Calculated properties

BEEF-vdW run on Ni3Co4Ag (space group P3m1), (0001)-plane biaxial strain: -1.5% finished: volume = 12 Å³/atom
r²SCAN+D3(BJ) run on V2WTaSe8 (space group Imm2), without spin polarization finished: volume = 20 Å³/atom
r2SCAN run on Fe2Ni7 (space group P-62m), -2.4% biaxial strain in the (10-10) plane finished: volume = 11 Å³/atom
AM05 run on orthorhombic perovskite potassium niobium oxide, P = 2.5 GPa finished: volume = 13 Å³/atom; vs lab value: KNbO3 (Amm2) at ambient pressure: volume 12.94 Å³/atom (diffraction)